r2SCAN+D3(BJ)-ATM run on In8PAs7 [R3m] finished: calculated VBM–CBM gap = 0.2 eV
hybrid DFT (HSE06) run on HfAsP [P4/nmm] finished: calculated VBM–CBM gap = 0.0 eV
DFT-PBEsol run on GeSe₂O₆ [P2₁/c] finished: volume = 14 Å3/atom
rVV10 run on Sr₂TeBr₂ [R3̄m], +2.25% uniaxial strain along [0001], other dimensions held (remark: without LO-TO splitting) finished: highest Γ-point phonon frequency = 155 cm⁻¹
DFT-PBEsol run on Zr3N4 [Pnma] finished: formation energy per atom = -1.7 eV atom⁻¹
LAK run on SnGeSi4 [P3m1] finished: formation energy per atom = 0.1 eV atom⁻¹
TM run on GaIn₃P₃As [Pm], -1.5% biaxial strain in the (001) plane finished: strain energy E_s = 4.658 meV per atom, avg. in-plane stress (+ = tension) = -1.929 GPa
PBEsol+U run on ZnLi₂GeSe₄ [I4̄2m] finished: volume = 23 Å3/atom [experiment: ZnLi2GeSe4 (Pc): volume 23.15 Å³/atom (296 K, diffraction)]
GW (G0W0 from r2SCAN) run on SnCuYSe₂S [Cc], -1.2% biaxial strain in the (100) plane finished: calculated minimum direct band gap = 2.128 eV
DFT (r2SCAN) run on ZrMgN₂ [I4₁/amd], -1% biaxial strain in the (001) plane finished: lattice parameter a = 4.412 Å, unit-cell parameter c = 9.285 Å, density ρ = 5.274 g/cm^3, nearest-neighbor distance averaged over all atoms = 2.208 Å, shortest bond length from N to its first coordination sphere = 2.208 Å, maximum distance from N to its first-shell neighbors = 2.420 Å
rVV10 run on MnFeO2 [P4/mmm] finished: density ρ = 5.087 g/cm^3, nearest-neighbor distance averaged over all atoms = 1.978 Å, lattice parameter a = 3.957 Å, unit-cell parameter c = 2.977 Å, average nearest-neighbor distance at the 4-coordinate O site = 1.978 Å
DFT-PBEsol run on CaS₃ [Aea2] finished: frequency of the lowest Γ-point optical mode (negative values denote imaginary frequencies) = -55.29 cm⁻¹
GFN1-xTB (tight binding) run on In3Al2P4As [R3m] finished: K_0 = 67 GPa
DFT-PBEsol run on Ti4NiCu [P4/mmm] finished: DOS near E_F (about ±0.2 eV) = 0.628 states/eV per atom, Voigt–Reuss–Hill shear modulus = 60.53 GPa, Hill-averaged Young's modulus = 159.4 GPa, stiffness matrix element C11 = 232.0 GPa, stiffness matrix element C12 = 82.76 GPa, stiffness matrix element C13 = 125.6 GPa
r2SCAN+D3(BJ) run on Ca2SnF8 [C2/m] finished: mean clamped-ion dielectric constant = 2.166, polarization-averaged long-wavelength refractive index = 1.472
DFT (r2SCAN) run on ZrSnSiGeO₇ [P1] finished: formation energy per atom = -2.5 eV atom⁻¹
MACE-MPA-0 (machine-learned potential) run on ZnBiP [I212121] finished: formation energy per atom = 0.1 eV atom⁻¹
hybrid DFT (HSE06) run on SnZnAg₂S₄ [I4̄2m], +1% biaxial strain in the (110) plane (remark: without LO-TO splitting) finished: highest Γ-point phonon frequency = 342 cm⁻¹
rVV10 run on AgAuBr3Cl [Cc] (remark: doubtful: the gap is so narrow that the bands may be crossed or inverted) finished: calculated VBM–CBM gap = 0.0 eV
DFT (r2SCAN) run on NbWO4 [Cmmm] finished: volume = 11 Å3/atom
DFT-PBEsol run on Mg2SiTe4 [I-42m] finished: K_0 = 23 GPa
LDA (VWN) run on Pt₂MgYSb₂ [P4̄m2] finished: DOS near E_F (about ±0.4 eV) = 0.336 states/eV per atom
MACE-MPA-0 (machine-learned potential) run on Ba6ZrTe3Se5 [Fmm2] finished: volume = 40 Å3/atom
DFT (LDA) run on SnNiO₃ [R3c] (remark: not the ground state; doubtful: it includes the strain energy of another functional's geometry) finished: formation energy per atom = -1.5 eV atom⁻¹
DFT (r2SCAN) run on NiPt3Al8 [Pm-3m] finished: volume = 17 Å3/atom
PBEsol+D3(BJ) run on Mg₂SiGeAs₄ [I4̄] (remark: doubtful: it includes the strain energy of another functional's geometry) finished: formation energy per atom = -0.2 eV atom⁻¹
DFT-PBEsol run on SnZnO₃ [Amm2] finished: formation energy per atom = -1.3 eV atom⁻¹
DD-RSH-CAM run on ZnCdCs₂F₆ [Fm3̄m] finished: calculated minimum direct band gap = 9.388 eV
rVV10 run on Lu₂N [R3̄m] finished: volume = 19 Å3/atom
HISS run on SnMn [P2₁3], on the lattice of MnGe finished: magnetic moment per atom = 1.8 μB per atom
DFT-PBEsol run on GaInNa₂S₄ [I4̄] finished: volume = 24 Å3/atom
LAK run on GaNi₂Pt [P4/mmm] (remark: doubtful: it includes the strain energy of another functional's geometry) finished: formation energy per atom = -0.4 eV atom⁻¹